{"formula": "ZnNiNb₃", "sg": "I4mm, #107", "xc": "PET-OMat-S (machine-learned potential)", "G_Hill [GPa]": 44.79, "E_VRH [GPa]": 122.5, "elastic stiffness constant C11 [GPa]": 199.9, "elastic stiffness constant C12 [GPa]": 133.8, "elastic stiffness constant C13 [GPa]": 123.8, "elastic stiffness constant C33 [GPa]": 229.8}
{"formula": "CoPtGeSi", "sg": "Pmn21", "case": "(100) surface, 5.2 Å film", "xc": "DFT-PBE", "DOS within ~0.2 eV of EF [states/eV per atom]": 0.573}
{"formula": "CuSiO3", "sg": "Pmma", "case": "sheet, 1 layer", "xc": "DFT (LDA)", "remark": "not the ground state; doubtful: it includes the strain energy of another functional's geometry", "formation energy from the elements [eV atom⁻¹]": -1.96}
{"formula": "1T-HfSe2", "sg": "P-3m1", "case": "sheet, 3 layers", "xc": "r2SCAN+rVV10", "E_vac − E_CBM [eV]": 5.03}
{"formula": "Co₂CaAs₂", "sg": "I4/mmm, #139", "case": "Ge_As defect, doped with 10% germanium", "xc": "DFT-PBE", "unit cell dimension a [angstrom]": 4.021, "lattice parameter c [angstrom]": 10.27, "average of the 4 shortest interatomic distances from the doping site [angstrom]": 2.344, "relative change in mean atomic volume [%]": -0.062}
{"formula": "Cu2Sb-type MnAlGe", "sg": "P4/nmm", "case": "(100) surface, 9.6 Å film", "xc": "DFT (LDA)", "remark": "doubtful: it includes the strain energy of another functional's geometry", "γ_surf [J/m^2]": 1.83}
{"formula": "AsSbSTe₂", "sg": "R3m, #160", "case": "2D sheet, 3-layer-thick film", "xc": "PBE+D3(BJ)", "mean nearest-neighbor separation [angstrom]": 2.828, "geometric thickness (center to center of the outermost atoms) [angstrom]": 25.64, "average spacing between adjacent layers [angstrom]": 9.520}
{"formula": "ordered Hf₀.₅Zr₀.₅N(001) slab", "sg": "I4₁/amd, #141", "case": "film 6.8 angstroms in thickness", "xc": "vdW-DF-cx", "work function [eV]": 2.13}
{"formula": "CoPd", "sg": "P-3m1", "experiment": "CoPd (phase not stated): saturation moment per atom 1.16 μB", "xc": "DFT (LDA)", "magnetization M [Bohr magnetons per atom]": 1.02}
{"formula": "AlCoRu", "sg": "I4mm, #107", "xc": "DFT-PBEsol", "formation energy from the elements [eV atom⁻¹]": -0.26}
{"formula": "Zn₅CdS₆", "sg": "P3m1, #156", "case": "neutral V_Zn defect (site 2 of 5), supercell size: 36 atoms", "xc": "DFT-PBEsol", "remark": "doubtful: the moment doesn't fit the electron count, so bands are partly filled on this k-mesh", "calculated largest energy gap near the Fermi level [eV]": 1.461, "calculated HOMO-LUMO gap [eV]": 0.000}
{"formula": "CoNiAl2", "sg": "P21", "xc": "DFT-PBEsol", "shortest interatomic contact [angstrom]": 2.368}
{"formula": "rhombohedral antimony(III) telluride", "case": "2D sheet, 1-layer-thick film", "xc": "PBE+D3(BJ)", "E_vac − E_CBM [eV]": 4.13}
{"formula": "hexagonal germania(0001) slab", "case": "film 7.6 angstroms in thickness", "xc": "PBE+D3(BJ)", "ionization energy [eV]": 8.03}
{"formula": "AlBN₂(112̄0) slab", "sg": "P3m1, #156", "case": "film 7.1 angstroms in thickness", "xc": "DFT-PBE", "ionization energy [eV]": 4.95}
{"formula": "hafnia(100) slab", "sg": "P4₂/nmc, #137", "case": "film 3.6 angstroms in thickness", "xc": "DFT (r2SCAN)", "mean nearest-neighbor separation [angstrom]": 1.977, "distance between the top and bottom atomic planes of the slab [angstrom]": 1.870, "shortest interatomic contact [angstrom]": 1.977}
{"formula": "1T-PtSe2", "sg": "P-3m1", "case": "under -1.5% of biaxial strain in the (0001) plane", "xc": "PBE+D3(BJ)", "DOS within ~0.4 eV of EF [states/eV per atom]": 0.264}
{"formula": "In3PAsSb", "sg": "Imm2", "case": "(010) surface, 10.9 Å film", "xc": "DFT-PBE", "calculated lowest direct bandgap [eV]": 0.540}
{"formula": "yttrium nickel borocarbide", "sg": "I4/mmm, #139", "case": "neutral V_B defect, vs. pure elements, 30 atoms/cell", "xc": "DFT-PBEsol", "E_f [eV]": 2.31}
{"formula": "TiGeSi(010) slab", "sg": "Fdd2, #43", "case": "film 10.7 angstroms in thickness", "xc": "WC", "remark": "doubtful: it includes the strain energy of another functional's geometry", "γ_surf [J/m^2]": 1.88}
{"formula": "wurtzite GaSb", "sg": "P63mc", "case": "(11-20) surface, 8.8 Å film", "xc": "revPBE", "remark": "doubtful: it includes the strain energy of another functional's geometry", "γ_surf [J/m^2]": 0.30}
{"formula": "bismuth oxyselenide(100) slab", "sg": "I4/mmm, #139", "case": "film 3.9 angstroms in thickness", "xc": "DFT-PBE", "γ_surf [J/m^2]": 0.37}
{"formula": "tolbachite (cupric chloride)", "sg": "C2/m, #12", "case": "2D sheet, 2-layer-thick film", "xc": "DFT-PBE", "calculated energy gap [eV]": 0.14}
{"formula": "wurtzite cadmium sulphide", "case": "Al_Cd defect, sublattice concentration 1/18", "xc": "DFT (r2SCAN)", "unit cell dimension a [angstrom]": 4.153, "lattice parameter c [angstrom]": 6.787, "average of the 4 shortest interatomic distances from the doping site [angstrom]": 2.293, "relative change in mean atomic volume [%]": -0.492}
{"formula": "Cr₂BaAs₂(101) slab", "sg": "I4/mmm, #139", "case": "film 11.8 angstroms in thickness", "xc": "DFT-PBE", "remark": "not the ground state", "DOS within ~0.2 eV of EF [states/eV per atom]": 0.685, "degree of spin polarisation around EF [%]": -13.65, "largest local spin magnetic moment μ_spin [μ_B]": 3.347}
{"formula": "Ga2TeSe", "sg": "P-3m1", "case": "sheet, 1 layer", "experiment": "GaTe0.5Se0.5 (alloy, monoclinic, C2/m): band gap 1.8 eV (nanostructure, photoluminescence)", "xc": "HSE06@PBE", "calculated energy gap [eV]": 1.92}
{"formula": "PtTiSi₂(010) slab", "sg": "Pmn2₁, #31", "case": "film 11.2 angstroms in thickness", "xc": "RPBE+SOC", "work function [eV]": 3.81}
{"formula": "Zn2SO", "sg": "P3m1", "xc": "DFT-PBEsol", "remark": "doubtful: the cell and its end members may not have kept one structure", "mixing enthalpy with respect to P63mc ZnO and P63mc ZnS [meV/atom]": 134.8}
{"formula": "lanthanum metaphosphate", "sg": "C222₁, #20", "case": "N_O defect (site 4 of 5), sublattice concentration 1/18", "xc": "AM05", "remark": "doubtful: differences from other cells or methods may come from unequal k-meshes, smearings or other settings", "largest local spin magnetic moment μ_spin [μ_B]": 0.536}
{"formula": "WGeSi(110) slab", "sg": "I4mm, #107", "case": "film 6.9 angstroms in thickness", "xc": "PET-OMat-S (machine-learned potential)", "γ_surf [J/m^2]": 1.74}
{"formula": "O'3-sodium nickelate(100) slab", "case": "film 10.0 angstroms in thickness", "xc": "vdW-DF-cx", "work function [eV]": 4.95}
{"formula": "In2AlP2As", "sg": "P3m1", "case": "(11-20) surface, 8.3 Å film", "xc": "DFT-PBE", "γ_surf [J/m^2]": 0.53}